[PBEsol] NiGe [P4/nmm], -4.5% biaxial strain in the (110) plane: mean atomic volume = 12.0 Å^3/atom; vs expt.: unstrained NiGe (Pnma): volume = 13.40 Å³/atom (diffraction)
[r2SCAN] BeZn₄Se₂Te₃ [Cm], at 1 GPa: mean atomic volume = 24.5 Å^3/atom
[PBEsol] Cd₂Zn₃S₂Se₃ [Imm2]: mean atomic volume = 23.2 Å^3/atom
[r²SCAN0] ordered In₀.₂₅Ga₀.₇₅P [P3m1], -1.2% biaxial strain in the (10-10) plane: mean atomic volume = 21.0 Å^3/atom